DFT results

When LiInBr₂I₂ [P2/m] (under biaxial strain of +1% in the (100) plane) is calculated with PBE+D3(BJ), the length of lattice vector a is 6.606 Å, the lattice constant b is 4.127 Å, the lattice parameter c is 6.926 Å, the density is 4.745 g/cm^3, the average distance from each atom to its closest neighbor is 2.780 Å and the shortest bond length from I to its first coordination sphere is 2.947 Å.

We ran DFT (PBE) on Ga₂AlPAs₂ [I-4m2] (under biaxial strain of +1% in the (001) plane) and found that its length of lattice vector a is 4.045 Å, its lattice parameter c is 16.82 Å, its density is 4.190 g/cm^3, its average distance from each atom to its closest neighbor is 2.449 Å, its shortest bond length from P to its first coordination sphere is 2.423 Å and its first-shell P bond distance (max.) is 2.423 Å.

We ran DFT (PBEsol) on ordered Mg₀.₂₅Cd₀.₅Zn₀.₂₅S [P3m1] (uniaxial [11-20] strain of -1.2%) and found that its length of lattice vector a is 4.004 Å, its lattice parameter c is 13.20 Å, its density is 4.048 g/cm^3, its average distance from each atom to its closest neighbor is 2.417 Å, its shortest bond length from Mg to its first coordination sphere is 2.437 Å and its first-shell Mg bond distance (max.) is 2.441 Å.

We ran DFT (PBE) on B2 TiRu and found that its length of lattice vector a is 3.081 Å, its density is 8.459 g/cm^3 and its average distance from each atom to its closest neighbor is 2.668 Å. In the lab, it shows a = 3.06 Å.

We ran PBE+D3(BJ) on kochkarite (PbBi₄Te₇) [P-3m1] (under biaxial strain of +1.5% in the (0001) plane) and found that its length of lattice vector a is 4.475 Å, its lattice parameter c is 23.43 Å, its density is 7.913 g/cm^3, its average distance from each atom to its closest neighbor is 3.130 Å, its shortest bond length from Bi to its first coordination sphere is 3.079 Å and its first-shell Bi bond distance (max.) is 3.257 Å. Experiment gives unstrained PbBi4Te7 (GeSb4Te7 type, trigonal, P-3m1) a = 4.42 Å. Experiment gives unstrained PbBi4Te7 (trigonal, P-3m1) a density of 7.91 g/cm³ (X-ray density).

When Fe₅ZnO₈ [F-43m] is calculated with DFT (PBEsol) (remark: not the ground state), the length of lattice vector a is 8.072 Å, the density is 5.969 g/cm^3, the average distance from each atom to its closest neighbor is 1.914 Å, the shortest bond length from O to its first coordination sphere is 1.902 Å and the first-shell O bond distance (max.) is 1.938 Å.

When Mg2SnZnO4 [I4mm] (at 2 GPa) is calculated with DFT (PBEsol), the length of lattice vector a is 3.062 Å, the lattice parameter c is 19.45 Å, the density is 5.403 g/cm^3, the average distance from each atom to its closest neighbor is 2.066 Å, the shortest bond length from Zn to its first coordination sphere is 1.969 Å and the first-shell Zn bond distance (max.) is 2.174 Å.

We ran DFT (PBEsol) on SrCaFeTaO6 [F-43m] and found that its length of lattice vector a is 7.870 Å, its density is 6.275 g/cm^3 and its average distance from each atom to its closest neighbor is 2.130 Å.

We ran DFT (LDA) on PbHfO₂S [P4/mmm] (at a pressure of 12 GPa) and found that its length of lattice vector a is 3.972 Å, its lattice parameter c is 4.862 Å, its density is 9.735 g/cm^3, its average distance from each atom to its closest neighbor is 2.240 Å, its shortest bond length from Pb to its first coordination sphere is 2.809 Å and its first-shell Pb bond distance (max.) is 3.139 Å.

We ran DFT (PBEsol) on SnSi3CGe3 [Amm2] (+1% uniaxial strain along [010]) and found that its length of lattice vector a is 3.641 Å, its lattice constant b is 8.300 Å, its lattice parameter c is 9.748 Å, its density is 4.880 g/cm^3, its average distance from each atom to its closest neighbor is 2.231 Å and its shortest bond length from Ge to its first coordination sphere is 2.391 Å.

We ran DFT (PBE) on AgSn₂Sb₂ [P-3m1] (at a pressure of 2 GPa) and found that its length of lattice vector a is 3.300 Å, its lattice parameter c is 26.38 Å, its density is 7.863 g/cm^3, its average distance from each atom to its closest neighbor is 3.148 Å and its ⟨d⟩ from the Ag site to its 6 NNs is 2.921 Å.

We ran DFT (PBE) on α-calcium (at a pressure of 4 GPa) and found that its length of lattice vector a is 5.215 Å, its density is 1.877 g/cm^3, its average distance from each atom to its closest neighbor is 3.688 Å, its shortest bond length from Ca to its first coordination sphere is 3.688 Å, its first-shell Ca bond distance (max.) is 3.688 Å and its relative volume variation is -15.90 %. As measured, Ca (Fm-3m) at ambient pressure has a = 5.57 Å. As measured, Ca (fc cubic, Fm-3m) at ambient pressure has a density of 1.55 g/cm³ (293 K).

We ran DFT (PBE) on HfSi₂O₆ [C222] (at a pressure of 8 GPa) and found that its length of lattice vector a is 5.102 Å, its lattice constant b is 9.496 Å, its lattice parameter c is 5.921 Å, its density is 3.828 g/cm^3, its average distance from each atom to its closest neighbor is 1.638 Å and its shortest bond length from Si to its first coordination sphere is 1.598 Å.

When ordered CdS₀.₅Se₀.₅ [R3m] is calculated with DFT (PBEsol), the length of lattice vector a is 4.201 Å, the lattice parameter c is 20.62 Å, the density is 5.310 g/cm^3, the average distance from each atom to its closest neighbor is 2.546 Å, the shortest bond length from S to its first coordination sphere is 2.517 Å and the first-shell S bond distance (max.) is 2.545 Å.

When ScOs₂ [P6₃/mmc] (uniaxial [1-100] strain of +0.5%) is calculated with DFT (r2SCAN) (remark: doubtful: the k-mesh, or the interpolation on it, may be too coarse), the length of lattice vector a is 5.184 Å and the lattice parameter c is 8.572 Å. Experiment gives unstrained ScOs2 (MgZn2 type (C14), P63/mmc) a = 5.188, c = 8.505 Å.

When LaCeH₆ [R-3m] is calculated with DFT (PBE), the length of lattice vector a is 3.887 Å, the lattice parameter c is 19.09 Å, the density is 5.686 g/cm^3 and the average distance from each atom to its closest neighbor is 2.357 Å.

We ran DFT (PBEsol) on CdFeOS [R3m] (uniaxial [0001] strain of -1.5%) and found that its length of lattice vector a is 3.307 Å, its lattice parameter c is 17.65 Å, its density is 6.446 g/cm^3, its average distance from each atom to its closest neighbor is 2.303 Å, its shortest bond length from Fe to its first coordination sphere is 2.242 Å and its first-shell Fe bond distance (max.) is 2.370 Å.

We ran DFT (r2SCAN) on RuPt [P-6m2] (at a pressure of 2 GPa) and found that its length of lattice vector a is 2.753 Å, its lattice parameter c is 4.382 Å, its density is 17.10 g/cm^3, its average distance from each atom to its closest neighbor is 2.707 Å, its shortest bond length from Pt to its first coordination sphere is 2.707 Å and its first-shell Pt bond distance (max.) is 2.753 Å.

We ran DFT (PBE) on Na₄AuCuP₂ [C2/m] (under biaxial strain of +3% in the (100) plane) and found that its length of lattice vector a is 6.805 Å, its lattice constant b is 8.993 Å, its lattice parameter c is 5.672 Å, its density is 3.966 g/cm^3, its average distance from each atom to its closest neighbor is 2.646 Å and its shortest bond length from P to its first coordination sphere is 2.244 Å.

We ran DFT (PBE) on CrSi₂ (chromium disilicide) [P6₄22] (under biaxial strain of -1.5% in the (0001) plane) and found that its length of lattice vector a is 4.347 Å, its lattice parameter c is 6.423 Å, its density is 5.126 g/cm^3, its average distance from each atom to its closest neighbor is 2.481 Å, its shortest bond length from Cr to its first coordination sphere is 2.483 Å and its first-shell Cr bond distance (max.) is 2.514 Å. When unstrained CrSi2 (C40, P6222) is measured, a = 4.42, c = 6.35 Å. When unstrained CrSi2 (P6222) is measured, the density is 4.978 g/cm³ (X-ray).

When HfRuSi [F-43m] (at 16 GPa) is calculated with DFT (PBE), the length of lattice vector a is 5.865 Å, the density is 10.13 g/cm^3, the average distance from each atom to its closest neighbor is 2.540 Å and the ⟨d⟩ from the Ru site to its 8 NNs is 2.540 Å.

When AsF5 [I4/m] (at 2 GPa) is calculated with PBE+D3(BJ), the length of lattice vector a is 6.186 Å, the lattice parameter c is 3.840 Å, the density is 3.840 g/cm^3, the average distance from each atom to its closest neighbor is 1.757 Å, the shortest bond length from F to its first coordination sphere is 1.725 Å and the first-shell F bond distance (max.) is 1.920 Å.

When cubic cesium lead chloride [Pm-3m] (under biaxial strain of +1.6% in the (111) plane) is calculated with DFT (PBEsol), the length of lattice vector a is 5.633 Å, the density is 4.152 g/cm^3, the average distance from each atom to its closest neighbor is 3.040 Å, the shortest bond length from Cl to its first coordination sphere is 2.817 Å, the first-shell Cl bond distance (max.) is 2.817 Å and the out-of-plane strain ε⊥ for the (111) orientation is -2.183 %. Experiment gives unstrained CsPbCl3 (cubic perovskite, Pm-3m) a = 5.599 Å (above 47 C) and a density of 4.168 g/cm³ (323 K, X-ray).

We ran rVV10 on GaNbZr2H6 [Amm2] (at 1.5 GPa) and found that its length of lattice vector a is 5.985 Å, its lattice constant b is 3.199 Å, its lattice parameter c is 11.06 Å, its density is 5.510 g/cm^3, its average distance from each atom to its closest neighbor is 1.999 Å and its ⟨d⟩ from the Ga site to its 6 NNs is 2.185 Å.